Au3SbS3 in R3c, No. 161, temperature: 600, bands: hse06, carriers: electrons, doping: 19
functional: AMSET without the carriers' screening of phonons (r2SCAN's bands fitted to HSE06's, with spin-orbit coupling)
n-type Seebeck coefficient S (10¹⁹ cm⁻³, 600 K, AMSET): -422 uV/K
maximum n-type power factor at 600 K (AMSET): 30.3 μW/(cm K²)
maximum n-type power factor along the best axis at 600 K (AMSET): 39.9 μW/(cm K²)
thermoelectric power factor (PF) anisotropy ratio, best/worst axis, with electron doping optimised for the best axis (AMSET, T = 600 K): 1.6
maximum n-type thermoelectric figure of merit at 600 K for an assumed κL: 1.13

Mg2InGa4 in I4/mmm
functional: DFT (r2SCAN)
crystallographic density Dx: 5.29 g/cm^3
decomposition energy (negative if stable): 18 meV atom⁻¹
E_coh: 2.57 eV per atom
N(EF): 0.24 per eV per atom

W3Si4O8S6 in P-1, No. 2
functional: r2SCAN+rVV10
K0: 67 GPa

MgAgSb in I-4c2, temperature: 300
functional: r2SCAN+rVV10
LTC in the direction of easiest heat flow at room temperature from the phonon Boltzmann equation at the r2SCAN level: 0.54 W/m·K
Tr(κL)/3 of the isotopically pure material at room temperature (BTE, r2SCAN functional): 0.52 W/m·K
proportion of heat-carrying phonon scattering due to four-phonon interactions in an r2SCAN BTE calculation at room temperature: 24.4 %
r2SCAN BTE mean free path Λ50 at 50% thermal conductivity accumulation at room temperature: 9.2 nm
phononic thermal conductivity κph parallel to the crystallographic a axis at room temperature from the BTE at the r2SCAN level: 0.52 W/m·K
r2SCAN lattice thermal conductivity κL in the b direction at room temperature from the phonon Boltzmann equation: 0.52 W/m·K
experimental value: thermal conductivity 0.85 W/(m K) (300 K, less the electrons' part, fit to measured lattice thermal conductivity)

K2SeS4 in Pnma, No. 62
functional: DFT (r2SCAN)
crystallographic density Dx: 2.27 g/cm^3
decomposition energy (negative if stable): 36 meV atom⁻¹
E_coh: 2.96 eV per atom

Zr6RuOs2 in I4/mcm, No. 140
functional: r2SCAN, with independent particles
thin-film extinction coefficient (k) at λ = 365 nm: 2.94
real part of the film's complex refractive index at 365 nm: 2.95

CsAgCuVTe4 in Pna21, No. 33
functional: r2SCAN+rVV10
heat of formation: -0.51 eV per atom

ordered Hg0.5Zn0.5Se in I-42d, No. 122
functional: hybrid DFT (HSE06)
computed smallest direct band-gap energy Eg,dir: 0.94 eV
crystallographic density Dx: 6.75 g/cm^3

CoFe3S4 in I-42m, No. 121
functional: DFT (r2SCAN)
heat of formation: -0.50 eV per atom

Sc2Ti5O13 in C2/c, No. 15
functional: r2SCAN with the gap of HSE06, with independent particles
thin-film extinction coefficient (k) at λ = 365 nm: 0.00
real part of the film's complex refractive index at 365 nm: 2.56

TeS2 (tellurium disulfide) in R-3m, No. 166
functional: HSE06+D3
computed band gap: 0.73 eV

Ni3Pt3Rh4Ir2O18 in P3, No. 143
functional: r2SCAN+U
remark: the magnetic order is undecided
largest local moment: 1.66 μ_B
net magnetization: 0.22 T
lowest energy among non-FM spin configurations, referenced to FM: 0.0 meV per magnetic atom

NaMoO2 in P-1, No. 2, temperature: 900, bands: hse06, carriers: electrons, doping: 19
functional: AMSET without the carriers' screening of phonons (r2SCAN's bands fitted to HSE06's, with spin-orbit coupling)
electron mobility at 900 K (AMSET): 2 cm²/(V s)
electron drift mobility along the second-best axis at T = 900 K from AMSET: 1 cm²/(V s)
polar optical phonon (POP) fraction of intrinsic electron scattering at 900 K: 94 %
polar optical phonon scattering rate of electrons in the pure crystal at 900 K: 347.8 per ps
electron mobility at n = 10¹⁹ cm⁻³ and 900 K (AMSET): 2 cm²/(V s)
electron conductivity σn at 900 K (10¹⁹ electrons/cm³, AMSET): 3 S/cm

ordered Hf0.5Ti0.5C in R-3m, No. 166
functional: DFT (r2SCAN)
V/N: 11.3 Å^3/atom

MgPd3O6 in Cmmm
functional: hybrid DFT (HSE06)
computed band gap: 1.38 eV

KNa3Li2AlAs3 in P-1, No. 2
functional: hybrid DFT (HSE06)
computed smallest direct band-gap energy Eg,dir: 1.65 eV

Zr4Al3C6 in P63/mmc, No. 194
functional: DFT (r2SCAN)
V/N: 12.3 Å^3/atom

WBSe3 in P-3m1, No. 164
functional: GLLB-SC
band gap calculated with the GLLB-SC functional: 1.82 eV

monoclinic tungsten(VI) oxide in P21/c, No. 14
functional: r2SCAN+U
crystallographic density Dx: 7.21 g/cm^3
decomposition energy (negative if stable): -57 meV atom⁻¹
experimental value: density 7.16 g/cm³ (specific gravity)

HfTa2TeO10 in I-4m2, (001) surface
functional: DFT (r2SCAN)
surface energy: 1.28 J m-2

TiOs2Be in Fm-3m, No. 225
functional: DFT-PBEsol
crystallographic density Dx: 14.19 g/cm^3
decomposition energy (negative if stable): 257 meV atom⁻¹
N(EF): 1.05 per eV per atom

SrMg2Pd2 in I4/mmm, No. 139, (103) slab
functional: DFT (r2SCAN)
work function: 3.35 eV

layered LCO in R-3m, No. 166, temperature: 300
functional: r2SCAN+U
largest eigenvalue of κ_lat (r2SCAN+U, phonon BTE, T = 300 K): 41.10 W/m·K
average lattice thermal conductivity of the isotopically pure crystal at room temperature (BTE, r2SCAN+U): 30.64 W/m·K
four-phonon contribution to the total scattering rate of heat-carrying phonons at room temperature (BTE, r2SCAN+U): 15.0 %
thermal-conductivity-weighted median phonon mean free path Λ50 at room temperature (Boltzmann transport, r2SCAN with Hubbard U): 28.9 nm
κL along a at room temperature (BTE, r2SCAN+U): 41.10 W/m·K
b-axis lattice thermal conductivity κl at room temperature from Boltzmann transport theory at the r²SCAN+U level: 41.10 W/m·K
experimental value: thermal conductivity 4 W/(m K) (polycrystal, 280 K, steady-state)

Ti2AlB2N2 in R-3m, No. 166
functional: DFT (r2SCAN)
heat of formation: -1.35 eV per atom